Computed values

[HSE] platinum disulfide (space group P2_1/c): calculated least direct gap = 2.55 eV
[HSE] LiAlAs2O7 (space group C2): calculated least direct gap = 5.65 eV
[HSE] SrNbO2N (space group Ima2): calculated least direct gap = 2.54 eV; vs observed: SrNbO2N (alloy, I4/mcm): band gap 1.9 eV (optical absorption edge)
[HSE] Tl2HfS3 (space group P2_1/m): calculated least direct gap = 1.69 eV
[HSE] Y4Te3S4 (space group C2/m): calculated least direct gap = 1.65 eV
[HSE] ordered AgI0.5Br0.5 (space group Fd-3m): calculated least direct gap = 1.90 eV
[r2SCAN+D4] lutetium oxyiodide (space group P4/nmm): calculated least direct gap = 4.09 eV
[r²SCAN] rutile SnO2 (space group P42/mnm): calculated least direct gap = 1.77 eV; vs observed: band gap 3.54 eV